First-principles data

## Mn2 P2 Zn1 (P-4m2, No. 115)
DFT (r2SCAN) results
largest atomic moment: 3.90 μB
magnetisation: 0.00 T
lead of parallel spins over the best other order: -356 meV per magnetic atom

## Cu2 Mn1 O4 (Pmmn, No. 59)
DFT (r2SCAN) results
density: 5.53 g/cm³
energy above competing phases: 67 meV/atom
cohesive energy: 4.43 eV/atom

## Co4 Mn1 Y1 (P63/mmc, No. 194)
DFT (r2SCAN) results
energy of formation: -0.13 eV/atom

## V2SiO7 (C2)
DFT (PBE) results
density: 1.41 g/cm³
energy above competing phases: 57 meV/atom
cohesive energy: 6.12 eV/atom

## n = 3 Ruddlesden–Popper Sr4Ti3O10
DFT (r2SCAN) results
density: 5.06 g/cm³
energy above competing phases: -1 meV/atom
cohesive energy: 6.33 eV/atom

## lithium metatitanate (P4/nmm, No. 129)
DFT (r2SCAN) results
energy of formation: -2.78 eV/atom
experiment: Li2TiO3 (A): formation enthalpy = -1670.7 kJ/mol (298 K)

## sodium antimony disulfide (Pna21, No. 33)
HSE06+D3 results
net moment: 0.00 μB/atom

## A15 Ti3Hg (Pm-3n, No. 223)
DFT (PBE) results
volume: 17.5 Å³/atom
experiment: volume = 17.44 Å³/atom (diffraction)

## Ba2Ga3Si (P-6m2)
DFT (r2SCAN) results
density: 5.09 g/cm³
cohesive energy: 3.43 eV/atom
states at Fermi level: 0.52 per eV per atom

## Ag3 Cl13 Mo2 Pd2 (P-1, No. 2)
r2SCAN+U+rVV10 results
net moment: 0.00 μB/atom

## MnCrO3 (Pna21)
r2SCAN+U results
largest atomic moment: 3.46 μB

## Cl6 Ni1 Pt1 (R-3, No. 148)
DFT (PBE) results
net moment: 0.00 μB/atom

## K1 N2 Ta1 (Pna21, No. 33)
r2SCAN+rVV10 results
density: 5.66 g/cm³
energy above competing phases: -233 meV/atom
cohesive energy: 5.85 eV/atom

## BaCeN2 (P63/mmc)
DFT (PBE) results
net moment: 0.00 μB/atom

## K2BeH4 (P-3m1)
DFT (PBE) results
energy of formation: -0.26 eV/atom

## Ca2 Cr1 O6 Os1 (P21/c, No. 14)
r2SCAN+U results
density: 6.23 g/cm³

## NaPrTiO4 (P4/nmm)
hybrid DFT (HSE06) results
remark: 4f levels left out
computed band gap: 4.28 eV

## Cd6 Cs2 O7 (P42/mnm, No. 136)
DFT (r2SCAN) results
net moment: 0.00 μB/atom

## Mg2 Mn1 Na1 Te4 (Pmn21, No. 31)
DFT (PBE) results
computed band gap: 0.00 eV

## Co4 Ir1 Ni1 (P-6, No. 174)
DFT (r2SCAN) results
energy of formation: -0.01 eV/atom

## Au2 Ca1 Si2 Y1 (P-6m2, No. 187)
DFT (r2SCAN) results
bulk modulus: 65 GPa

## I6 K1 Pd1 Rb1 (I-4, No. 82)
HSEsol results
energy of formation: -0.84 eV/atom

## Sb2O3 (Pccn)
hybrid DFT (HSE06) results
computed band gap: 3.19 eV
experiment: optical gap = 3.3 eV (orthorhombic)

## Rh3 Si9 Y8 (Pm, No. 6)
DFT (r2SCAN) results
density: 5.37 g/cm³
energy above competing phases: 56 meV/atom
cohesive energy: 5.52 eV/atom
states at Fermi level: 0.34 per eV per atom